DFT results

With HSE, we obtain for monoclinic P2Sr [P21/c, no. 14] a calculated lowest direct bandgap of 1.70 eV and a calculated band gap including spin-orbit coupling of 1.44 eV. Experiment gives P2Sr (P21/c) a smallest direct gap of 1.5 eV (UV-vis spectroscopy) and a band gap of 1.3 eV (UV-vis spectroscopy).

With r²SCAN, we obtain for BiIr2O6 [P-31m] a calculated lowest direct bandgap of 0.34 eV.

With HSE, we obtain for wurtzite-stannite Cu2GeS4Zn [Pmn21, no. 31] a calculated lowest direct bandgap of 1.80 eV and a calculated band gap including spin-orbit coupling of 1.80 eV. As measured, it has a smallest direct gap of 2.38 eV (300 K, electrolyte electroreflectance) and a band gap of 2.0 eV (orthorhombic).

Calculations on ZnP [Pbca] with HSE yield a calculated lowest direct bandgap of 1.82 eV.